Computed values

Crystal	Space group	System	Method	Remark	Result	experimental value
zinc-blende BP	F-43m	-	HSE06	-	calculated Eg 2.0 eV	band gap 2.0 eV (300 K)
KBaBr3	R-3	-	r2SCAN	-	G 4 GPa; E-modulus 11 GPa	-
Ag3AuS2	R-3m, no. 166	-	AFQMC on cohesion (with the RPA's size correction)	-	auxiliary-field QMC cohesive energy E_coh 3.07 eV per atom; relative correlation contribution to the cohesive energy 52 %	-
Mn5FeCo6	Cmmm, no. 65	-	r2SCAN	-	net magnetization 2.3 μB/atom	-
BaMgF4	C2/c, no. 15	-	r2SCAN	-	net magnetization 0.0 μB/atom	-
NaGaTe2	I4/mcm, no. 140	-	r2SCAN+rVV10	-	E_f -0.7 eV per atom	-
Ruddlesden-Popper Ba2ZrO4	I4/mmm, no. 139	-	HSE06	-	calculated Eg 4.6 eV	-
CoGe2	I4/mcm, no. 140	-	r2SCAN	-	compression modulus 144 GPa	-
rhombohedral Al4C3	-	-	the RPA on formation and cohesion (on r2SCAN's orbitals)	-	atomisation energy per atom within the random phase approximation (RPA) 5.19 eV per atom; energy of formation from the elements within the RPA -0.30 eV per atom	formation enthalpy -209.2 kJ/mol (hexagonal, 298 K)
Cd2SnSiP4	I-4, no. 82	-	DD-r2SCANH with spin-orbit coupling	-	bandgap difference (lowest direct − fundamental, DD-r2SCANH) 0.00 eV	-
ZrFe3Ge2	P63/mmc, no. 194	(10-14) slab	r2SCAN	-	vacuum work function 4.3 eV	-
Ba2Pd(AsO4)2	C2/m, no. 12	(0 0 1) slab	r2SCAN+rVV10	-	specific surface energy 0.4 J/m²	-
NiFeO(PO4)	Pnma, no. 62	-	r2SCAN	-	net magnetization 0.0 μB/atom	-
Li2Cd3O4	C2/m, no. 12	-	r2SCAN	-	atomic volume 12 Å3/atom	-
CsCl-type RuGa	-	-	r2SCAN	-	E_f -0.3 eV per atom	formation enthalpy -70.8 kJ/mol, or -0.367 eV per atom (give or take 0.024, by direct synthesis calorimetry)
SrCaSn	Pnma, no. 62	start: r²SCAN	G0W0 from r2SCAN	-	G0W0-corrected r2SCAN minimum direct band gap 0.84 eV; ΔEg (direct minus fundamental, G0W0 from r²SCAN) 0.00 eV	-
Sm3Au3Bi4	I-43d	(321) surface	r2SCAN	may be polar	specific surface energy 0.9 J/m²	-
PbUO2(SeO3)2	Pmc21, no. 26	-	r2SCANh	-	calculated Eg 3.1 eV	-
Sr2Cu(SeO3)2Cl2	P21/c	-	r2SCAN	-	atomic volume 16 Å3/atom	-
Mg5Te4S	Immm	-	r2SCAN	-	atomic volume 25 Å3/atom	-
Ag2MnSiSe4	Pmn21, no. 31	-	HSE06	-	atomic volume 25 Å3/atom	-
Bi2SeS2	Pnma, no. 62	-	r2SCAN+rVV10	-	net magnetization 0.0 μB/atom	-
Rb3Au2Br	I4/mmm, no. 139	-	r2SCAN	-	atomic volume 42 Å3/atom	-
Gd3ReO7	Cmcm, no. 63	-	r2SCAN	-	calculated density 8.79 g cm⁻³; signed distance to the hull of all other phases (positive above) 30 meV/atom; cohesive energy of the solid 6.71 eV per atom	-
Bi2GeTe4	R-3m, no. 166	-	rev-vdW-DF2	-	E_f -0.2 eV per atom	formation enthalpy -114 kJ/mol
Rb3BAs2	C2/c, no. 15	-	an optimally tuned hybrid (PBE-based, with a spin-orbit correction)	-	offset of the lowest direct gap above the band gap, calculated with the optimally tuned hybrid 0.44 eV	-
HfTi5N5	Cm, no. 8	-	r2SCAN	-	atomic volume 11 Å3/atom	-
Cs2S2	Immm, no. 71	-	AFQMC on cohesion (against r2SCAN)	-	AFQMC correction to E_coh 0.09 eV per atom	-
BaSr7MnTi7O24	R3m, no. 160	-	HSE06	-	calculated Eg 3.3 eV	-
La2Mn3Cu9Sb7	P-6	(21-31) surface	r2SCAN	-	specific surface energy 0.7 J/m²	-
LiLaBi2	P4/nmm	-	the RPA on formation and cohesion (on r2SCAN's orbitals)	-	energy of formation from the elements within the RPA -0.84 eV per atom	-
NbNiAl	Imma, no. 74	(2 1 1) slab	r2SCAN	-	specific surface energy 2.5 J/m²	-